Calculated properties

r2SCAN+D3(BJ) run on HfZr2Se6 (R-3), nanosheet, 3 layers finished: conduction band minimum below the vacuum level = 5.2 eV
PW91 run on ZrTiSi4 (F222) finished: density of electronic states g(E) within roughly 0.4 eV on either side of the Fermi level = 0.347 states/eV per atom
DFT-r2SCAN run on alpha-quartz SiO2(0001) surface (P3_121), 10.9 Å film finished: theoretical lowest direct band-gap energy E_dir = 4.318 eV; vs lab value: bulk SiO2 (P42/mnm): optical gap = 8.75 eV (single crystal, 290 K, optical absorption threshold)
DFT-PBEsol run on AlB3N4 (Pm) finished: unit-cell parameter a = 4.442 Å, lattice parameter b = 2.625 Å, lattice parameter c = 5.194 Å, theoretical density = 3.186 g/cm^3, mean nearest-neighbour (NN) spacing = 1.541 Å, average bond length from Al to its 4 closest atoms = 1.856 Å
rev-vdW-DF2 run on InGaSSe (R3m) finished: reciprocal of the direction-averaged inverse hole effective mass = 0.190 m_e
rVV10 run on SnGeO4 (P-3m1), neutral Ge monovacancy (VGe), 24-atom cell finished: mean outward displacement of first-shell atoms from the defect site = 0.185 Å, maximum displacement of a host atom from its unrelaxed position = 0.215 Å
DFT-PBEsol run on NbS2(001) surface (I4_1/amd), 4.8 Å film finished: mean nearest-neighbour (NN) spacing = 2.361 Å, slab thickness between the outermost nuclei = 2.959 Å, minimum interatomic distance = 2.313 Å
MS2 run on FeB (Pnma) finished: magnetic moment = 0.6 μB per atom; vs lab value: saturation moment per atom = 0.56 μB (FeB type, bulk magnetic measurements)
DFT-r2SCAN run on sulvanite-type Cu3TaSe4 (P-43m), neutral Se monovacancy (VSe), 32-atom cell, from the pure elements finished: E_form = 4.1 eV
DFT-PBEsol run on TiGe(0001) surface (P6_3/mmc), 12.7 Å film finished: DOS(EF) = 0.441 states/eV per atom
DFT-PBE run on ε-FeSi (P213), neutral Si-on-Fe antisite, 32-atom cell finished: M_tot per cell = 2 μ_B, maximum site-projected spin moment = 0.451 μ_B
DFT-PBEsol run on Mg2SnSiN4 (I-4), neutral Si-on-Mg antisite defect (SiMg) (site 1 of 2), 32-atom cell finished: theoretical width of the largest electronic gap close to EF = 1.694 eV, theoretical E_gap (HOMO-LUMO) = 0.000 eV
r2SCAN+rVV10 run on Be2Br3Cl (Cm) finished: conduction-band effective mass = 0.55 m_e
DFT-r2SCAN run on In3GaTe4(100) surface (I-42m), 12.3 Å film (remark: doubtful: it includes the strain energy of another functional's geometry) finished: surface formation energy = 0.1 J m-2
DFT-PBE run on La3Pb7 (Cmmm), (100) surface, 9.5 Å film (remark: doubtful) finished: density of electronic states g(E) within roughly 0.2 eV on either side of the Fermi level = 0.561 states/eV per atom
DFT-PBE run on t-HfO2(100) surface, 7.1 Å film finished: ionization energy = 5.8 eV
DFT-PBE run on Pb3HgSeTe3 (Amm2), neutral Pb-on-Se antisite defect (PbSe), 32-atom cell, from the pure elements (remark: doubtful: it includes the strain energy of another functional's geometry) finished: E_form = 2.0 eV
WC run on C (Fd-3m) finished: Hill-averaged shear modulus GH = 511.5 GPa, isotropic Young's modulus in the Voigt–Reuss–Hill (VRH) scheme = 1103 GPa, elastic stiffness coefficient c11 = 1037 GPa, elastic stiffness coefficient c12 = 136.1 GPa, elastic stiffness coefficient c44 = 556.7 GPa, ν_VRH = 0.079; vs lab value: shear modulus = 535 GPa (diamond, Voigt-Reuss-Hill average), Young's modulus = 1140 GPa (diamond, indenter), C11 = 1076 GPa (diamond, single crystal, 298 K, adiabatic), C12 = 124.5 GPa (diamond, 300 K), C44 = 576 GPa (diamond, single crystal, 298 K, adiabatic), Poisson's ratio = 0.069 (diamond)
DFT-PBEsol run on wurtzite AlP(11-20) surface (P6_3mc), 9.7 Å film finished: ionization energy = 5.8 eV
PBE+D3 run on Bi4SeTe5 (Pm) finished: theoretical bandgap = 0.3 eV
DFT-PBEsol run on ZrTiS4(010) surface (P2_1/m), 7.3 Å film finished: conduction band minimum below the vacuum level = 5.1 eV
PW91 run on Hf2CoAuSn2 (R3m), Pt at the Co position (PtCo), 1 in 4 finished: theoretical E_gap (HOMO-LUMO) = 0.000 eV
DFT-PBEsol run on Co, thin (0001)-oriented layer, about 10 Å thick, with Pd for the outermost Co finished: workfunction = 5.1 eV
DFT-PBE run on CdSnSb2(11-20) surface (R3m), 7.1 Å film finished: surface formation energy = 0.3 J m-2